orthorhombic PbZrO3: calculated and measured properties

Electronic dielectric constant. Calculations give 5.25 with hybrid DFT (HSE06), 5.65 with DFT (r2SCAN), 5.39 with r2SCAN shifted to the HSE06 gap and 5.32 with r2SCANh. Experiment gives 4.8.

Static dielectric constant. Calculations give 113.7 with hybrid DFT (HSE06), 99.5 with r2SCANh and 99.7 with DFT (r2SCAN). Measurements give 200.

Volume. Calculations give 14.92 Å³/atom with SevenNet-0 (machine-learned potential), 14.38 Å³/atom with DFT (r2SCAN), 14.3 Å³/atom with r2SCANh, 14.81 Å³/atom with BEEF-vdW, 14.13 Å³/atom with DFT-PBEsol, 14.33 Å³/atom with hybrid DFT (HSE06), 14.68 Å³/atom with PET-OMat-S (machine-learned potential) and 14.33 Å³/atom with PBE0. In the lab it is 14.25 Å³/atom (300 K, diffraction).